| Crystal | Space group | System | Method | Remark | Result | experiment |
|---|---|---|---|---|---|---|
| CrAlO2Cl2 | Pmm2 | N substituting for O (site 2 of 2), 25% N | PBE0 | doubtful | calculated widest gap near the Fermi level 2.212 eV | - |
| ordered GaSe0.5S0.5 | - | sheet | HSE06 | - | calculated widest gap near the Fermi level 2.936 eV; calculated gap between filled and empty levels 2.936 eV | - |
| MoWSe3Te | P3m1 | Ta substitutional on W, 1 in 4 | PBE0 | - | calculated widest gap near the Fermi level 0.493 eV; calculated gap between filled and empty levels 0.000 eV | - |
| ordered Ge0.5Si0.5O2 | P-421m | Sb substitutional on Ge, 1 in 4 | GGA-PBE | - | calculated widest gap near the Fermi level 1.938 eV; calculated gap between filled and empty levels 0.000 eV | - |
| BiSb3Te6 | - | sheet | r²SCAN | - | calculated widest gap near the Fermi level 0.957 eV; calculated gap between filled and empty levels 0.957 eV | - |
| RuSc2LaO6 | R3 | - | HSE06+D3(BJ)-ATM | - | calculated widest gap near the Fermi level 2.377 eV; calculated gap between filled and empty levels 0.000 eV; largest spin moment on one atom 0.652 μB | - |
| gray Se | - | neutral native Se interstitial, 27-atom cell | PBE0@PBE | - | calculated widest gap near the Fermi level 2.006 eV; calculated gap between filled and empty levels 2.006 eV | undoped Se (P3121): band gap = 1.74 eV |
| rock-salt PbS | - | neutral vacant Pb site, 32-atom cell | LDA | - | calculated widest gap near the Fermi level 0.227 eV; calculated gap between filled and empty levels 0.000 eV | undoped PbS (Fm-3m): band gap = 0.4 eV (298 K) |
| InGaO3 | R-3 | N substituting for O, 1 in 24 | r2SCAN+D4 | - | calculated widest gap near the Fermi level 1.324 eV; calculated gap between filled and empty levels 1.324 eV | undoped InGaO3 (β-Ga2O3 type, C2/m): band gap = 3.3 eV (approximate) |
| Zn2MgO3 | P3m1 | - | r²SCAN | - | calculated widest gap near the Fermi level 1.731 eV; calculated gap between filled and empty levels 1.731 eV | Zn2MgO3 (alloy, P63mc): band gap = 3.99 eV (film, optical transmission) |
| ordered Ge0.2Si0.8 | Cm | - | GGA-PBE | - | calculated widest gap near the Fermi level 0.615 eV; calculated gap between filled and empty levels 0.615 eV | Ge0.2Si0.8 (alloy, amorphous): optical gap = 1.62 eV (film, hydrogenated (a-Si1-xGex:H), glow discharge) |
| Al3As2Sb | Cm | neutral Al antisite on the Sb site, 30-atom cell | HSE06@PBE | doubtful | calculated widest gap near the Fermi level 0.688 eV | - |
| Al3InSb2As2 | C2 | Si substitutional on Sb, 1 in 8 | GGA-PBEsol | - | calculated widest gap near the Fermi level 1.051 eV; calculated gap between filled and empty levels 0.000 eV | - |
| LiSbSe2 | R-3m | neutral Sb vacancy, 28-atom cell | GGA-PBEsol | - | calculated widest gap near the Fermi level 1.026 eV; calculated gap between filled and empty levels 0.000 eV | - |
| Al3PAs2 | Imm2 | neutral Al antisite on the As site, 30-atom cell | GGA-PBE | doubtful: the moment doesn't fit the electron count, so bands are partly filled on this k-mesh | calculated widest gap near the Fermi level 0.473 eV; calculated gap between filled and empty levels 0.000 eV | - |
| ordered MgS0.25Te0.75 | P3m1 | - | WC | - | calculated widest gap near the Fermi level 1.644 eV; calculated gap between filled and empty levels 1.644 eV | - |
| CrO3 | Ama2 | under -1.2% of biaxial strain in the (001) plane | HSE06 | - | calculated widest gap near the Fermi level 3.242 eV; calculated gap between filled and empty levels 3.242 eV | unstrained CrO3 (Ama2): optical gap = 2.0 eV (crystalline) |
| HfOS | P213 | neutral vacant Hf site, 24-atom cell | r²SCAN | doubtful: the moment doesn't fit the electron count, so bands are partly filled on this k-mesh | calculated widest gap near the Fermi level 2.665 eV; calculated gap between filled and empty levels 0.000 eV | - |
| Cd3S2Se | P3m1 | - | HSE06 | - | calculated widest gap near the Fermi level 1.627 eV; calculated gap between filled and empty levels 1.627 eV | - |
| Pb2Mg3As2O2 | I4/mmm | - | HSE06 | - | calculated widest gap near the Fermi level 0.463 eV; calculated gap between filled and empty levels 0.463 eV | - |
| Sb2Se3 | - | sheet | r²SCAN | - | calculated widest gap near the Fermi level 0.974 eV; calculated gap between filled and empty levels 0.974 eV | - |
| In4Se3S | P3m1 | - | HSE03 | - | calculated widest gap near the Fermi level 1.078 eV; calculated gap between filled and empty levels 1.078 eV | - |
| Cu3YTe3 | R-3 | - | GGA-PBEsol | - | calculated widest gap near the Fermi level 0.515 eV; calculated gap between filled and empty levels 0.515 eV | Cu3YTe3 (trigonal, P-3): band gap = 0.72 eV (thermal gap from conductivity) |
| Zn5CdS4Se2 | P3m1 | - | GGA-PBE | - | calculated widest gap near the Fermi level 1.282 eV; calculated gap between filled and empty levels 1.282 eV | - |
| SiO2 | P1 | - | HSE06@PBE | - | calculated widest gap near the Fermi level 7.465 eV; calculated gap between filled and empty levels 7.465 eV | SiO2 (amorphous, fused silica): band gap = 9.0 eV (298 K) |
| ordered Ge0.5Si2.5N4 | I-4 | neutral Ge antisite on the Si site (site 2 of 2), 28-atom cell | PBE+D2 | - | calculated widest gap near the Fermi level 3.561 eV; calculated gap between filled and empty levels 3.561 eV | - |
| NiSi3P4 | Fmm2 | under +0.75% of biaxial strain in the (110) plane | GGA-PBE | - | calculated widest gap near the Fermi level 0.266 eV; calculated gap between filled and empty levels 0.266 eV | - |
| Ti2BiNaO6 | R3 | neutral vacant Bi site, 40-atom cell | HSE06+D3(BJ) | - | calculated widest gap near the Fermi level 1.835 eV; calculated gap between filled and empty levels 1.082 eV; net spin moment of the cell 1 μB; largest spin moment on one atom 0.216 μB | undoped Na0.5Bi0.5TiO3 (alloy, R3c): optical gap = 3.03 eV (ceramic, UV-visible) |
| BN | - | sheet | HSE06@PBE | - | calculated widest gap near the Fermi level 5.654 eV; calculated gap between filled and empty levels 5.654 eV | - |
| AlLiO2 | P41212 | neutral vacant Li site, 32-atom cell | GGA-PBEsol | - | calculated widest gap near the Fermi level 4.581 eV; calculated gap between filled and empty levels 0.000 eV | - |
| wurtzite MgS | P63mc | neutral O interstitial, under +1.6% of biaxial strain in the (0001) plane, 36-atom cell | GGA-PBEsol | - | calculated widest gap near the Fermi level 2.781 eV; calculated gap between filled and empty levels 2.781 eV | - |
| In2AlAs3 | P3m1 | - | HSE06 | - | calculated widest gap near the Fermi level 0.887 eV; calculated gap between filled and empty levels 0.887 eV | - |